LiAsSe2 in #12, (110) slab, 16.3 Å thick / r²SCAN / calculated direct band gap 0.313 eV [experiment: bulk LiAsSe2 (Cc): band gap = 1.11 eV (powder)]
Si6Sn3Ge2C in P3 / PBE0 (remark: doubtful: it includes the strain energy of another functional's geometry) / mixing energy relative to Si2SnGe and Si2SnC in the P31m structure 36.31 meV atom⁻¹
HfRh3 in Pm-3m, neutral Hf-on-Rh antisite, 32-atom cell / optB86b-vdW / electronic density of states near the Fermi level (within about 0.4 eV) 0.840 states/eV per atom
strontium nitride fluoride in #166 / GGA-PBE / conduction-band effective mass 0.33 m0
magnesium zirconium oxide (MgZr2O5) in #63 / rigid-ion Morse (force field) / average volume per atom 13.8 Å3/atom
WSeTe in #186 / HSEsol / calculated energy gap 1.08 eV
B2NAs in #6, neutral antisite N on the As sublattice (N_As) (site 1 of 3), relative to the pure elements, supercell of 24 atoms / r²SCAN+D3(BJ) (remark: doubtful: it includes the strain energy of another functional's geometry) / formation energy -2.44 eV
Bi2Sb2Se3Te3 in Cm, neutral Te interstitial, 30-atom cell, from the pure elements / PBEsol+D3(BJ) (remark: doubtful: it includes the strain energy of another functional's geometry) / formation energy 2.05 eV
SnSiGe2O8 in #71 / r²SCAN / bulk modulus K 240 GPa
Sc3AlN4 in C2/m, neutral Al vacancy, 32-atom cell, from the pure elements / r²SCAN+D3(BJ) (remark: doubtful: it includes the strain energy of another functional's geometry) / formation energy 8.34 eV
Ga3In3As4Sb2 in #1, neutral antisite Ga on the As sublattice (Ga_As) (site 4 of 4), relative to the pure elements, supercell of 24 atoms / GGA-PBEsol / formation energy 1.59 eV
Mg4SnSi3N8 in R3m / GGA-PBE / ΔEf -0.63 eV atom⁻¹